First-principles data

DFT-r2SCAN predicts that Sc2Ru3Ni3C2 (space group No. 115) has a formation energy per atom of -0.3 eV per atom.
DFT-PBEsol predicts that Fe6AgSn4 (space group No. 166) has a formation energy per atom of 0.1 eV per atom.
r2SCAN+D3(BJ)-ATM predicts that ZrNbCN (space group No. 123) (ordered P4/mmm structure with 33% unlike-atom pairs) has a formation energy per atom of -1.2 eV per atom.
rSCAN predicts that Li2Ag4ZnPb (space group No. 166) (remark: doubtful: it includes the strain energy of another functional's geometry) has a formation energy per atom of -0.1 eV per atom.
WC gives spinel MgCo2O4 (I41/amd symmetry prior to optimization) (remark: doubtful: it includes the strain energy of another functional's geometry) a formation energy per atom of -1.7 eV per atom.
DFT-PBE gives Dy5Ni2In4 (space group No. 55) a formation energy per atom of -0.5 eV per atom.
DFT-PBEsol gives MgCd2CuS4 (space group P3m1) a formation energy per atom of -0.6 eV per atom.
DFT-PBE predicts that LuYTa2O8 (space group No. 3) has a formation energy per atom of -3.3 eV per atom.
DFT-PBEsol gives cubic perovskite LaScO3 a formation energy per atom of -3.4 eV per atom.
PET-OMat-S (machine-learned potential) gives LiAuSb (space group No. 215) a formation energy per atom of -0.2 eV per atom.
DFT-PBEsol predicts that HfZrNbN3 (space group No. 156) has a formation energy per atom of -1.7 eV per atom.
DFT-PBEsol gives LiAl (space group No. 123) a formation energy per atom of -0.1 eV per atom. Experimentally, LiAl (Fd-3m) has a formation enthalpy of -48.6 kJ/mol (experimental value quoted from Barin's thermochemical tables).
LAK predicts that Sr2TiSnO6 (space group No. 123) (remark: doubtful: it includes the strain energy of another functional's geometry) has a formation energy per atom of -3.0 eV per atom.
DFT (LDA) gives CaCeCoO4 (space group No. 39) a formation energy per atom of -2.8 eV per atom.
DFT-PBEsol predicts that Mn3SnC (space group No. 221) has a formation energy per atom of -0.1 eV per atom.
DFT-PBEsol gives CoFeNi6 (space group No. 225) a formation energy per atom of 0.0 eV per atom.
DFT-PBEsol predicts that RuBi2FeO6 (space group No. 12) has a formation energy per atom of -1.0 eV per atom.
DFT-PBEsol predicts that PbSnO3 (space group No. 62) has a formation energy per atom of -1.5 eV per atom.
DFT-r2SCAN gives In3O4 (space group No. 227) a formation energy per atom of -1.6 eV per atom.
DFT-PBE predicts that NbFeSb half-Heusler has a formation energy per atom of -0.3 eV per atom.
DFT-PBEsol predicts that ScGaAlN3 (space group No. 156) has a formation energy per atom of -1.2 eV per atom.
PBEsol+D3(BJ) gives In3Ga2AlP6 (space group Cm) (remark: doubtful: it includes the strain energy of another functional's geometry) a formation energy per atom of -0.2 eV per atom.
DFT-PBE gives TiO2-II a formation energy per atom of -3.0 eV per atom. Experiment gives TiO2 (phase not stated) a formation enthalpy of -944.7 kJ/mol (298 K).
MACE-MPA-0+D3(BJ) (machine-learned potential) gives CHf2O6 (space group C2) a formation energy per atom of -2.7 eV per atom.
DFT-PBEsol predicts that Ba2ZrTiO6 (space group P4/mmm) has a formation energy per atom of -3.3 eV per atom.
SevenNet-0 (machine-learned potential) predicts that Ru5Ni (space group No. 187) has a formation energy per atom of 0.1 eV per atom.
DFT (LDA) gives PtPdGe (space group P-62m) (remark: doubtful: it includes the strain energy of another functional's geometry) a formation energy per atom of -0.5 eV per atom.
rev-vdW-DF2 gives Ge2SiC (space group P-6m2) a formation energy per atom of 1.2 eV per atom.
DFT-PBEsol gives a two-dimensional structure of Ni2SeTe (remark: doubtful) a formation energy per atom of -0.2 eV per atom.
DFT-PBE gives Co3Cu3Sn2 (space group R-3m) a formation energy per atom of 0.1 eV per atom.
DFT (LDA) gives Ni3Si5As (space group No. 156) (remark: doubtful: it includes the strain energy of another functional's geometry) a formation energy per atom of -0.4 eV per atom.
revTPSS predicts that Na6CS (space group No. 187) (remark: doubtful: it includes the strain energy of another functional's geometry) has a formation energy per atom of 0.1 eV per atom.